Calculated properties

PET-OMAD-S (machine-learned potential) gives AgInBi (R3m) a V/N of 24 Å3/atom.
BEEF-vdW gives In₅AlAs₃Sb₃ (Amm2) (remark: doubtful: this method may have relaxed the cell to another structure than the given one) a V/N of 27 Å3/atom.
DFT (PBEsol) gives La₄PdO₇ (C2/m) (+0.5% [001] uniaxial strain) a V/N of 15 Å3/atom. In the lab, unstrained La4PdO7 (C2/m) shows a volume of 15.51 Å³/atom (diffraction).
HISS predicts that Ag2NiPbO4 (P2/m) (remark: not the ground state) has a V/N of 14 Å3/atom.
DFT (PBEsol) predicts that PdSn₃ (Pmmn) (+1% (001) biaxial strain) has a V/N of 23 Å3/atom. When unstrained PdSn3 (Cmce) is measured, the volume is 22.60 Å³/atom (diffraction).
hybrid DFT (HSE06) gives HfO2 (P42/nmc) (-0.8% uniaxial strain along [110]) a V/N of 11 Å3/atom. In experiments on unstrained HfO2 (P21/c), the volume is 11.53 Å³/atom (diffraction).
PET-OMAD-S (machine-learned potential) gives Li2CaPbCl6 (R3) (+1.5% uniaxial strain along [0001]) a V/N of 24 Å3/atom.
DFT (r2SCAN) gives Sr₂CN₂Cl₂ (P3̄m1) a V/N of 24 Å3/atom. In experiments on Sr2CN2Cl2 (C2/m), the volume is 20.98 Å³/atom (diffraction).
AM05 predicts that La₃SnC₂ (I4/mmm) has a V/N of 24 Å3/atom.
r2SCAN+D3(BJ) predicts that C₆H₂Cl₂O₄ (P2₁/c) (-1% (001) biaxial strain) has a V/N of 12 Å3/atom. When unstrained C6H2Cl2O4 (P21/c) is measured, the volume is 12.31 Å³/atom (100 K, diffraction).
DFT (PBEsol) predicts that SrCu₂GeSb₂ (P3̄m1) has a V/N of 22 Å3/atom.
HSE06+D3(BJ) gives YHCl₂ (P6₃/mmc) a V/N of 19 Å3/atom.